{"compound": "tetragonal YPd₂Si₂", "space_group": "I4/mmm", "method": "MS-PBEl", "theoretical band gap E_g [eV]": 0.00, "lab value": "band gap = 0 eV (a metal, no gap)"}